Simulation summary

orthorhombic SnS (No. 62) by optB88-vdW => mean atomic volume 25 Å3/atom [measured: volume 24.19 Å³/atom (diffraction)]
PtPdNi2Si2 (No. 99) by GGA-PBEsol => mean atomic volume 12 Å3/atom
HfZrNiSi3 (No. 38) by MACE-MPA-0 (machine-learned potential) => mean atomic volume 16 Å3/atom
Zr3WSi2 (No. 42) by GGA-PBEsol => mean atomic volume 17 Å3/atom
MgScTa (P3m1) by r²SCAN => mean atomic volume 21 Å3/atom
BTaO4 (No. 216) by WC => mean atomic volume 18 Å3/atom [measured: BTaO4 (I41/amd): volume 8.82 Å³/atom (diffraction)]
TiAl2 (P63/mmc) by HSE => mean atomic volume 16 Å3/atom [measured: TiAl2 (Cmmm): volume 16.09 Å³/atom (diffraction)]
Cd2MgS2Te (No. 44) by r²SCAN => mean atomic volume 28 Å3/atom
Hf2V2W3 (No. 166) by r²SCAN => mean atomic volume 16 Å3/atom
Al2BiSbTe4 (No. 10), external pressure of 3 GPa by HSEsol => mean atomic volume 26 Å3/atom
Cs2Na2OAt2 (No. 139) by r²SCAN => mean atomic volume 37 Å3/atom
SrSbH (No. 160) by GGA-PBEsol => mean atomic volume 25 Å3/atom
Ti4WCo3 (No. 123) by HSE12 => mean atomic volume 14 Å3/atom
Ca3NBi (P63/mmc) by r²SCAN => mean atomic volume 25 Å3/atom [measured: Ca3NBi (Pm-3m): volume 23.36 Å³/atom (diffraction)]
Ca2PdNiZn (No. 44) by r2SCAN-L => mean atomic volume 20 Å3/atom
CoPtAl2 (No. 26) by PET-OMat-S (machine-learned potential) => mean atomic volume 14 Å3/atom
Nb9Fe2Ru (C2/m), -1% biaxial strain in the (001) plane by r2SCAN+SOC => mean atomic volume 16 Å3/atom
Sn6S5Te (C2/m) by r²SCAN => mean atomic volume 26 Å3/atom
Cd3Zn3SeTe5 (No. 156) by r²SCAN => mean atomic volume 31 Å3/atom
Zr3Ti2Zn (No. 123) by r²SCAN => mean atomic volume 20 Å3/atom
RuNO2F6 (No. 65) by r2SCAN+D3(BJ) (remark: doubtful) => mean atomic volume 13 Å3/atom
Sc2AgSn (Fm-3m) by LDA => mean atomic volume 20 Å3/atom
Na2CuAs (No. 63), uniaxial [001] strain of +1% by SevenNet-l3i5 (machine-learned potential) => mean atomic volume 21 Å3/atom
SrCoO6Br (No. 149) by r²SCAN => mean atomic volume 12 Å3/atom
KInH2 (No. 63) by MACE-MPA-0 (machine-learned potential) => mean atomic volume 22 Å3/atom
NaZn2AlO4 (I-42m) by LDA => mean atomic volume 11 Å3/atom
Nb2V3Al (No. 166) by r²SCAN => mean atomic volume 15 Å3/atom
Ba4YLu3O10 (No. 5) by MACE-MPA-0 (machine-learned potential) => mean atomic volume 18 Å3/atom
BaTa2O6 (No. 123) by TM => mean atomic volume 14 Å3/atom
ScGaCo2 (No. 139) by PET-OMat-S (machine-learned potential) => mean atomic volume 13 Å3/atom
corundum-type Ga2O3, uniaxial [1-100] strain of +3% by r²SCAN => mean atomic volume 10 Å3/atom [measured: unstrained Ga2O3 (C2/m): volume 10.44 Å³/atom (273 K, diffraction)]
NbMo5Pt2 (No. 115) by r²SCAN => mean atomic volume 16 Å3/atom